Simulation summary

According to G0W0 with spin-orbit coupling, Pt4Hf3S14 in R-3 has a calculated band gap E_g of 1.90 eV.
According to Boltzmann equation in r2SCAN+rVV10, with Hg's mass set to 54.9, Rb2Tl2HgMn5Te8 in P2_12_12 (temperature: 300, mass of: Hg, mass: 54.9) has a mean fractional linewidth ⟨Γ/ω⟩ at T = 300 K from the phonon BTE (r2SCAN, one element assigned a different mass) of 7.55 %, a share of κ_lat due to interband phonon tunnelling at 300 K (r2SCAN, Boltzmann equation, mass substitution on one element) of 53.46 %, a four-phonon scattering fraction for heat-carrying modes at 300 K from the Boltzmann transport equation with r2SCAN and an altered atomic mass for one element of 23.7 % and a mean free path above which phonons carry half of the heat at 300 K (Boltzmann transport equation, r²SCAN, altered mass for one element) of 3.2 nm.
According to r2SCAN, Sc3InN2 in P63/mmc has a bulk elastic modulus of 130 GPa.
At the r2SCAN+rVV10 level, 1T-GeS2 in P-3m1 shows a density of 3.82 g/cm^3 and an energy of cohesion of 3.69 eV/atom. In the lab, GeS2 (orthorhombic, Fdd2) shows a density of 2.94 g/cm³ (single crystal). In the lab, GeS2 (phase not stated) shows a cohesive energy of 3.63 eV per atom (heats of formation).
At the r2SCAN+rVV10 level, (NOF2)(BF4) in P1 shows a volume of 11.0 Å3/atom.
At the r2SCAN+U level, ZnNi3O4 in Pm-3m (temperature: 300, grain: 20) (remark: without scattering by spins) shows a lattice thermal conductivity along the most conductive direction at 300 K (BTE, r2SCAN+U) of 28.56 W/m·K, a r2SCAN+U BTE mean phonon thermal conductivity at 300 K neglecting phonon-isotope scattering of 29.23 W/m·K, a BTE-calculated LTC along the a axis at 300 K using r2SCAN+U of 28.56 W/m·K, a lattice thermal conductivity along the b axis at 300 K (BTE, r2SCAN+U) of 28.56 W/m·K and a r²SCAN+U Boltzmann transport lattice thermal conductivity κ_lat along [001] at 300 K of 28.56 W/m·K.
According to r2SCAN, CoNiCu2 in P-6m2 (remark: the magnetic order is undecided) has a site magnetic moment (max.) of 1.94 μB, a J_s of 0.55 T, an unsigned degree of spin polarisation at E_F of 36 % and an energy of the lowest non-ferromagnetic order relative to the ferromagnetic state of 18 meV per magnetic atom.
At the r2SCANh level, Cs3AsTe4 in Pnma shows a calculated band gap E_g of 1.33 eV.
According to r2SCAN, a Zr6S(011) slab in F222 has a surface energy σ of 1.60 J/m^2.
At the r2SCAN+rVV10 level, a Ba3Ge(001) slab in Cmcm shows a surface energy σ of 0.42 J/m^2.
At the r2SCAN level, Mg2W3O8 in P6_3mc (remark: with spin-orbit coupling) shows a decomposition energy ΔE_d (compound minus competing phases) of 31 meV/atom.
At the r2SCANh level, La2WO6 in P31c shows a volume of 13.2 Å3/atom. Measurements on La2WO6 (Pmn21) find a volume of 15.04 Å³/atom (298 K, diffraction).
According to r2SCAN, PbTiO3 in P6_3mc has a total magnetic moment per atom of 0.00 Bohr magnetons per atom.
According to PBEsol, Nb2O3F3 in I213 has a density of 3.90 g/cm^3, a decomposition energy ΔE_d (compound minus competing phases) of 5 meV/atom and a DOS at the Fermi level of 0.40 per eV per atom.
According to r2SCAN+rVV10, Ca3SiO4I2 in P-1 has an E_form of -2.90 eV/atom.
At the r2SCAN level, Mn8FeGe7N16 in P2 shows a density of 5.48 g/cm^3, a decomposition energy ΔE_d (compound minus competing phases) of 28 meV/atom, an energy of cohesion of 4.57 eV/atom and a DOS at the Fermi level of 0.04 per eV per atom.